Calculated properties

| compound | symmetry | system | functional | remark | result | measured |
|---|---|---|---|---|---|---|
| MgPd2Pt | P4/mmm, tetragonal | - | HSE06 | - | theoretical band gap 0.0 eV | - |
| ZnCsAs | P-6m2, hexagonal | - | rSCAN | - | volume 31 Å³ per atom | - |
| NaK2H2F | Cm, monoclinic | (001) biaxial strain, ε = -2.4% | r²SCAN | - | theoretical smallest direct gap 4.028 eV | - |
| B27-titanium monoboride | - | - | optB88-vdW | - | volume 11 Å³ per atom | volume = 10.67 Å³/atom (diffraction) |
| LaHBrI | R3m, rhombohedral | pressurized to 0.5 GPa | rVV10 | - | lowest optical phonon at the zone centre (negative if imaginary) 80.36 cm⁻¹ | - |
| HfH2SeS | C2/m, monoclinic | - | rVV10 | - | elastic Debye temperature 198.5 K | - |
| HfCl2I2 | P2/c, monoclinic | - | rVV10 | - | volume 34 Å³ per atom | - |
| AuCuTlRbI4 | C2, monoclinic | +1% axial strain in the [100] direction | PBEsol+D3(BJ) | - | theoretical smallest direct gap 2.505 eV | - |
| CrK2O2 | P-3m1, trigonal | - | r²SCAN | - | net moment 0.6 μB per atom | - |
| MAX-phase Ti2GeC | - | - | r2SCAN+SOC | - | energy of formation -0.9 eV per atom | - |
| Cu2LiKBr4 | I222, orthorhombic | - | optB88-vdW | - | mean electron mass 0.55 electron masses | - |
| RhRu7 | P-6m2, hexagonal | - | PET-OMAD-S (machine-learned potential) | - | volume 13 Å³ per atom | - |
| MnP-type ZrTe | Pnma | - | r²SCAN | - | density of states within about 0.4 eV of the Fermi level 0.443 states/eV per atom | - |
| Na2RbBN2 | I4/mmm, tetragonal | fixed KNa2BN2 cell | PBEsol | - | lowest optical phonon at the zone centre (negative if imaginary) 84.76 cm⁻¹ | - |
| Sc2AsS | P63/mmc, hexagonal | - | rev-vdW-DF2 | - | density of states within about 0.2 eV of the Fermi level 0.468 states/eV per atom | - |
| Pd2Ga2Al | P-3m1 | - | GAM | - | volume 17 Å³ per atom | - |
| Cu2AuIn | P4/mmm | - | MACE-MPA-0 (machine-learned potential) | - | shear modulus (Hill average) 30.96 GPa; Young's modulus (Hill average) 84.94 GPa; elastic constant C11 147.5 GPa; elastic constant C12 86.70 GPa; elastic constant C13 99.74 GPa; elastic constant C33 127.6 GPa | - |
| NiPt2Fe | P4/mmm, tetragonal | (001) biaxial strain, ε = -0.5% | PBEsol+DMFT | - | largest lasting moment of a d shell in the paramagnet 2.807 μB; largest instantaneous moment of a d shell 2.972 μB | - |
| InAgSiSe4 | I-4, tetragonal | - | PET-OMat-S (machine-learned potential) | - | shear modulus (Hill average) 16.26 GPa; Young's modulus (Hill average) 40.61 GPa; elastic constant C11 41.96 GPa; elastic constant C12 19.41 GPa; elastic constant C13 20.28 GPa; elastic constant C33 38.72 GPa | - |
| SnGe5 | P63mc, hexagonal | - | r²SCAN | - | volume 25 Å³ per atom | - |
| KSeO2F (potassium fluoroselenite) | P21/m, monoclinic | - | r²SCAN | - | volume 18 Å³ per atom | - |
| GaAlY6N2 | Fm-3m, cubic | - | PET-OMat-S (machine-learned potential) | without LO-TO splitting | top optical phonon 426 cm⁻¹ | - |
| TaHfWC3 | Imm2, orthorhombic | - | MS-B86bl | - | volume 11 Å³ per atom | - |
| SnGaZn4 | Pmmm, orthorhombic | - | PBEsol | - | volume 17 Å³ per atom | - |